Calculated properties

Cs₂CuI₆In (Fm-3m), at 4 GPa by DFT (PBE) => atomic volume 36 Å³ per atom
ordered In₀.₅Ga₀.₅Sb (P3m1), +2% uniaxial strain along [1-100] by DFT (PBE) => atomic volume 34 Å³ per atom
ordered Hf₀.₅Zr₀.₅N (P-6m2), P-6m2 order with 25% unlike pairs by DFT (PBE) => DOS within ~0.4 eV of EF 0.257 states/eV per atom
LiNbO3 (C2/m), -0.75% biaxial strain in the (010) plane by DFT (PBE) => unit-cell edge length a 5.052 angstrom, b 9.788 angstrom, lattice constant c 5.116 angstrom, ρ 3.937 g/cc, average nearest-neighbor distance 1.973 angstrom, shortest O–neighbor distance in the first coordination shell 1.946 angstrom; vs experiment: unstrained LiNbO3 (R3c): density = 4.644 g/cm³ (single crystal, congruent composition)
theta-alumina (C2/m) by HSE06@PBE => calculated minimum vertical band gap 6.793 eV; vs experiment: Al2O3 (sapphire, R-3c): band gap = 9.0 eV (300 K)
ordered Si₀.₃₇₅Ge₀.₆₂₅ (P-43m), -0.5% biaxial strain in the (001) plane by DFT (PBE) (remark: without LO-TO splitting) => highest phonon wavenumber at q = 0 (without LO–TO splitting) 396 cm⁻¹
body-centered cubic potassium by optB88-vdW => atomic volume 72 Å³ per atom; vs experiment: volume = 75.62 Å³/atom (diffraction)
NOTa (C2/m) by DFT (PBEsol) => directionally averaged hole effective mass (harmonic mean) 1.080 m_0
WCoPtNi (Pmmm) by DFT (PBEsol) => atomic volume 13 Å³ per atom
Cu₂S₄TiZn (I-42m) by DFT (PBEsol) => Voigt–Reuss–Hill shear modulus 19.80 GPa, Hill Young's modulus EH 55.29 GPa, elastic tensor component C11 107.9 GPa, elastic tensor component C12 85.51 GPa, elastic tensor component C13 76.58 GPa
CsMn₂O₁₈P₆ (P-1) by PBE+U => atomic volume 15 Å³ per atom
K2S3 (Cmc21), +1.5% biaxial strain in the (001) plane by DFT (PBEsol) (remark: without LO-TO splitting) => highest phonon wavenumber at q = 0 (without LO–TO splitting) 448 cm⁻¹
GaAlS3 (Imma) by PET-OMat-S (machine-learned potential) (remark: without LO-TO splitting) => highest phonon wavenumber at q = 0 (without LO–TO splitting) 435 cm⁻¹
ordered Sc₀.₂₅In₀.₅Al₀.₂₅N (P4mm), +2.4% uniaxial strain along [110], other dimensions held by DFT (PBE) => electron band mass 0.11 m_0
ordered SnS₀.₅Se₁.₅ (P-3m1), +1% biaxial strain in the (0001) plane, other dimensions held by PBE+D3 => electron band mass 0.33 m_0
Mg₂O₈Pd₃ (P6₃mc) by DFT (PBEsol) => calculated bandgap 0.8 eV
AlBN₂ (R3m), on the lattice of SbBN2 by r2SCAN+rVV10 => calculated minimum vertical band gap 3.253 eV
CuAl3 (C2/m), +2.4% uniaxial strain along [100] by DFT (PBEsol) => atomic volume 15 Å³ per atom
Ge₂Sc₂Te₅ (P-3m1), +2.4% biaxial strain in the (0001) plane, other dimensions held by DFT (PBE) => calculated minimum vertical band gap 0.860 eV
ω-titanium by DFT (PBE) => atomic volume 17 Å³ per atom; vs experiment: Ti (P63/mmc): volume = 17.66 Å³/atom (diffraction)
CoNi₂RuSi₈ (P2/m) by PET-OMat-S (machine-learned potential) => formation energy per atom -0.4 eV atom⁻¹
CuNaSe (P4/nmm), +1.6% biaxial strain in the (110) plane by DFT (PBE) => unit-cell edge length a 4.108 angstrom, lattice constant c 7.008 angstrom, ρ 4.651 g/cc, average nearest-neighbor distance 2.704 angstrom, shortest Se–neighbor distance in the first coordination shell 2.570 angstrom, longest center-to-vertex distance in the Se coordination polyhedron 2.570 angstrom; vs experiment: unstrained CuNaSe (P4/nmm): a = 4.1, c = 6.82 Å (diffraction)
Ga₂Ni₃Pr (P-62m) by DFT (PBE) => unit-cell edge length a 8.924 angstrom, lattice constant c 4.127 angstrom
HfTiN2 (Pmmn) by r2SCAN meta-GGA => bulk modulus K 275 GPa
Al₃As₅Ga₃Sb (P3m1), +1% biaxial strain in the (0001) plane by DFT (PBE) => calculated bandgap 0.0 eV
rhombohedral Bi2Se3 (R-3m), +0.8% biaxial strain in the (0001) plane by GFN1-xTB (tight binding) => strain energy 0.785 meV atom⁻¹, mean biaxial stress (tension positive) 0.597 GPa
HfO₉Sr₃Ti₂ (P4/mmm), -1.2% uniaxial strain along [001] by r2SCAN meta-GGA => atomic volume 13 Å³ per atom
Al3AsSb2 (I-4m2) by r2SCAN meta-GGA => directionally averaged hole effective mass (harmonic mean) 0.218 m_0
ordered Cd₀.₅Zn₀.₅Se (P3m1) by DFT (PBE) (remark: without LO-TO splitting) => highest phonon wavenumber at q = 0 (without LO–TO splitting) 223 cm⁻¹
strontium titanate (SrTiO₃) (Imma), -2.4% biaxial strain in the (001) plane, other dimensions held by DFT (PBE) (remark: doubtful) => directionally averaged hole effective mass (harmonic mean) 1.486 m_0
2H-copper aluminum oxide (P6₃/mmc), -3.6% biaxial strain in the (0001) plane, other dimensions held by HSE06+D3(BJ) => calculated bandgap 3.5 eV
Si₄Ti₃V (Pm) by r2SCAN meta-GGA => ρ 4.453 g/cc, average nearest-neighbor distance 2.455 angstrom, unit-cell edge length a 4.940 angstrom, b 3.623 angstrom, lattice constant c 6.394 angstrom, conventional unit-cell parameter β 90.70 °